Simulation summary

Calculations on Cs5La2Th10Ga30 (#191) with r2SCAN+rVV10 yield a volumetric mass density of 6.65 g/cc, an energy relative to competing phases of 65 meV atom⁻¹, a cohesive energy of 4.12 eV per atom and a density of states at the Fermi level of 0.32 per eV per atom. Calculations on the Mn3FeCo4Sb2 (10-17) surface (#166) with r²SCAN yield an electron work function of 4.08 eV. With r²SCAN, we obtain for FeNiSn (#216) a volumetric mass density of 7.83 g/cc, an energy relative to competing phases of 150 meV atom⁻¹, a cohesive energy of 4.18 eV per atom and a density of states at the Fermi level of 0.45 per eV per atom. With r²SCAN, we obtain for LiSrCaMg2AlN4 (#11) a magnetic moment of 0.00 μB per atom. With r²SCAN, we obtain for IrB2 (#12) a magnetic moment of 0.00 μB per atom. With r²SCAN, we obtain for Pb5Zr2Ti3O15 (#25) a volume of 13.7 Å³ per atom. With HSE06, we obtain for Ca(BF4)2 (#119) a computed band gap of 11.02 eV. Calculations on Y2AgSi3 (#191) with r²SCAN yield a volumetric mass density of 5.14 g/cc, an energy relative to competing phases of -10 meV atom⁻¹, a cohesive energy of 4.85 eV per atom and a density of states at the Fermi level of 0.31 per eV per atom. Calculations on the HfW2O6 (011) surface (#62) with r²SCAN yield a r2SCAN-calculated energy of nondissociative adsorption of CH4 of -0.31 eV. Calculations on the Nb3Co3CuInSn2 (112) surface (#44) (spin polarization neglected) with r²SCAN (remark: may be polar) yield an E_surf of 2.14 J m⁻². Calculations on the TaW4GeB2 (111) surface (#140) with r²SCAN yield an electron work function of 4.30 eV. With r²SCAN, we obtain for Mg7RuMo16O56 (#1) (gap: HSE06, wavelength: 589, thickness: 500) a computed Kane parameter E_p for the transition across the lowest direct bandgap of 0.01 eV. With r2SCAN+rVV10, we obtain for NbPdTe5 (#63) a ΔE_f of -0.41 eV per atom. With HSE06+D3, we obtain for Ca5SnS6 (P-3m1) a volume of 22.4 Å³ per atom. Calculations on the θ-CuAl2 (110) surface (#140) (slab: large) with r²SCAN yield an energy of chlorine adsorption with the regularized-restored SCAN (r²SCAN) functional of -1.63 eV, an energy of adsorption of OH (r²SCAN meta-GGA) of -1.68 eV and a r2SCAN adsorption energy of Cl relative to that of OH of 0.06 eV. Calculations on Cs2SrCaI6 (#14) with an estimate of Ce³⁺'s light (PBEsol ΔSCF and a learned potential's force constants, scaled to measurement) yield an estimated Ce³⁺ 5d→4f emission energy of 3.28 eV.